First-principles data

Compound; Space group; System; Theory; Mean atomic volume [Å3/atom]; lab value
Cr6PSb5; No. 155; -; SevenNet-l3i5 (machine-learned potential); 19; -
Au3Ag5Sn8; Pm; -; MACE-MPA-0 (machine-learned potential); 24; -
ScPb2NbO6; No. 38; -; DFT-r2SCAN; 14; -
SnC (tin carbide); No. 156; -; rVV10; 17; -
SnGeSi2O8; No. 44; at 5 GPa; PET-MAD-S 1.6 (machine-learned potential); 9; -
Ru2Pd2Si3Ge; No. 6; -; PET-OMat-S (machine-learned potential); 15; -
GeBi2SeTe3; No. 44; -; DFT-PBE; 35; -
chalcopyrite silver thiogallate; -; -2% biaxial strain in the (001) plane; DFT-PBE; 22; unstrained AgGaS2 (I-42d): volume = 21.15 Å³/atom (diffraction)
InAl2N3; No. 36; +0.75% uniaxial strain along [001]; DFT-PBEsol; 12; -
W2Co2CuAl3; No. 47; at 12 GPa; DFT-r2SCAN; 13; -
MgSnO3 (magnesium metastannate); No. 148; R-3 order with 62% unlike pairs; rigid-ion Morse (force field); 12; -
AlInO3; No. 161; -; SevenNet-l3i5 (machine-learned potential); 11; -